Simulation summary

Crystal  Space group  Case  Theory  Remark  Highest zone-center phonon frequency [cm⁻¹]  experiment
elemental silicon (Si)  C2/m, No. 12  +3.6% uniaxial strain along [100]  Tersoff (force field)  without LO-TO splitting  606  unstrained Si (diamond cubic, Fd-3m): highest zone-centre phonon 520.4 cm⁻¹ (Raman spectroscopy)